Formula  Symmetry  Case  Method  Result  experiment
trigonal AlGa2P3  P3m1  -  PET-OMAD-S (machine-learned potential)  atomic volume 20.2 Å3/atom  -
rutile-type O2Os  -  -  PBEsol  minimum optical phonon frequency ω_min at the Γ point (imaginary modes negative) 153.5 cm^-1; basal-plane ρe-ph at room temperature 29.17 uOhm cm; phonon contribution to the c-axis resistivity at room temperature 33.77 uOhm cm; electron-phonon coupling constant λ 0.526; electronic mean free path at room temperature 6.641 nm  resistivity 60 μΩ cm (single crystal, 300 K, approximate), resistivity 22.4 μΩ cm (single crystal, 295 K)
B32 AlLi  -  -1% uniaxial strain along [110]  PBE+D3(BJ)  atomic volume 15.1 Å3/atom  -
tetragonal H2Na2Pd  I4/mmm  -  AM05  density of states N(E) averaged over approximately EF ± 0.2 eV 0.084 states/eV per atom  -
LiNbO3-type LiO3Os  R3c  -  PBEsol  atomic volume 9.7 Å3/atom  -
antifluorite Li2O  -  -3% biaxial strain in the (001) plane  PBE+D3  calculated electronic band gap 5.30 eV  unstrained Li2O (Fm-3m): band gap 8.0 eV (single crystal)
trigonal ordered In0.5Sc0.5N  P3m1  -  GW (G0W0@PBE)  calculated electronic band gap 2.18 eV  -
L21 AlHfPd2  -  -  LDA  bulk elastic modulus 186 GPa  -
rhombohedral AlAsBN  R3m  -2% uniaxial strain along [0001]  PBEsol  unit-cell parameter a 3.254 Å; unit-cell parameter c 15.92 Å; density ρ 4.325 g/cm^3; ⟨dNN⟩ 1.783 Å; shortest center-to-vertex distance in the Al coordination polyhedron 1.948 Å; maximum first-shell bond length around aluminum 1.948 Å  -
AlB2-type B2Ti  P6/mmm  -2.4% uniaxial strain along [1-100]  r2SCAN  density of states N(E) averaged over approximately EF ± 0.2 eV 0.121 states/eV per atom; Drude plasma energy ħω_p averaged over directions 3.814 eV; mean ρ0 × λ over crystal directions 22.80 10⁻¹⁶ Ω m²; ΔE vs. the undeformed cell 10.49 meV per atom; σ (uniaxial, tension positive) -16.66 GPa  -
tetragonal GeO2  -  -0.5% biaxial strain in the (001) plane  PBEsol  atomic volume 9.3 Å3/atom  unstrained GeO2 (P42/mnm): volume 9.23 Å³/atom (diffraction)
tetragonal CLi2N2  I4/mmm  -1% uniaxial strain along [001]  PBEsol  calculated minimum direct band gap 3.627 eV  -